{"compound": "TaZrN", "space_group": "P4/nmm", "system": "neutral N monovacancy, N-rich limit", "method": "r2SCAN", "defect formation enthalpy ΔHf [eV]": 3.67}
{"compound": "IrFe4", "space_group": "I4/m", "system": "(121) slab", "method": "r2SCAN", "electron work function [eV]": 4.91}
{"compound": "arsenic pentaselenide", "space_group": "Fdd2", "method": "HSE06", "calculated smallest direct gap [eV]": 2.46}
{"compound": "Ti3Hf2Ge4", "space_group": "Pnma", "method": "r²SCAN+rVV10", "surface energy weighted by Wulff facet area fractions [J/m^2]": 2.17, "Wulff area ratio A_{hkl}/A_total for the dominant form [%]": 12, "particle flatness (Wulff model)": 1.025, "elongation of the equilibrium morphology": 1.04, "sphericity of the Wulff shape": 0.97, "formation energy of a 5 nm nanoparticle [eV per atom]": -0.572}
{"compound": "ScNiGa2", "space_group": "Cmcm", "system": "(010) surface, no spin", "method": "r2SCAN", "surface formation energy [J/m^2]": 1.46}
{"compound": "CuHo2S", "space_group": "Cmcm", "method": "r2SCAN", "remark": "4f moments left out", "magnetic moment per atom [μ_B/atom]": 0.00}
{"compound": "AlGaSb2", "space_group": "R3m", "system": "(01-18) slab", "method": "r2SCAN", "surface formation energy [J/m^2]": 0.61}
{"compound": "Sc2TiO5", "space_group": "Cmc21", "method": "G0W0 from r²SCAN", "calculated G0W0 band gap [eV]": 5.52}
{"compound": "InHf4N3", "space_group": "P63/mmc", "system": "neutral N vacancy, N-rich", "method": "LDA", "defect formation enthalpy ΔHf [eV]": 4.11}
{"compound": "NiPTe3", "space_group": "C2/m", "method": "HSE06", "calculated smallest direct gap [eV]": 1.05}
{"compound": "ZrCa6S8", "space_group": "Fm-3m", "system": "compare: mixture", "method": "PBEsol against the same mixture relaxed again", "PBEsol decomposition energy ΔE_decomp (compound minus competing-phase mixture) [meV/atom]": -5}
{"compound": "Cd3TeSe2", "space_group": "Imm2", "system": "(010) slab", "method": "r2SCAN", "surface formation energy [J/m^2]": 0.32}
{"compound": "CsYGeS4", "space_group": "P21", "method": "r2SCAN", "ΔHf [eV per atom]": -1.49}
{"compound": "InPd2Sc2", "space_group": "P42/mnm", "system": "(212) slab", "method": "r2SCAN", "electron work function [eV]": 3.81}
{"compound": "AlGaP2", "space_group": "P-4m2", "method": "r²SCAN+rVV10", "volume [Å^3/atom]": 20.2}
{"compound": "IrSc3C4", "space_group": "C2/m", "system": "(010) slab, slab: large", "method": "RPBE", "E_ads(H) from RPBE [eV]": -0.19, "E_ads(N) from RPBE [eV]": -0.73, "ΔE_H* − ΔE_N* (RPBE) [eV]": 0.54}
{"compound": "Pd13S2", "space_group": "P-1", "method": "RPBE", "remark": "on (001)", "double-layer capacitance (RPBE) [μF/cm²]": 14.3, "RPBE potential of zero charge U_PZC [V]": 0.11}
{"compound": "BaBi2O4", "space_group": "C2/m", "method": "G0W0 from r²SCAN", "calculated G0W0 band gap [eV]": 4.18}
{"compound": "GaSiTe", "space_group": "R-3m", "method": "HSE06+D3", "volume [Å^3/atom]": 25.4}
{"compound": "Pt4LaB", "space_group": "P6/mmm", "method": "r2SCAN", "elongation of the equilibrium morphology": 1, "particle flatness (Wulff model)": 1.06, "Wulff area ratio A_{hkl}/A_total for the dominant form [%]": 44, "surface energy weighted by Wulff facet area fractions [J/m^2]": 1.508, "formation energy of a 5 nm nanoparticle [eV per atom]": -0.689, "sphericity of the Wulff shape": 0.96}
{"compound": "vanadium pentoxide", "space_group": "Pnma", "method": "HSE06", "calculated smallest direct gap [eV]": 3.78, "experimental value": "V2O5 (Pmmn): smallest direct gap 2.3 eV (powder, diffuse reflectance)"}
{"compound": "rock salt hafnium nitride", "method": "r2SCAN", "G [GPa]": 164, "E-modulus [GPa]": 413, "experimental value": "shear modulus 202 GPa (cubic), Young's modulus 420 GPa (ceramic, 298 K, stoichiometric, porosity unknown)"}
{"compound": "rubidium aluminate", "space_group": "Fd-3m", "method": "r²SCAN+rVV10", "ΔHf [eV per atom]": -2.81}
{"compound": "CaFeReO6", "space_group": "Pc", "method": "HSE06", "calculated electronic band gap [eV]": 2.72}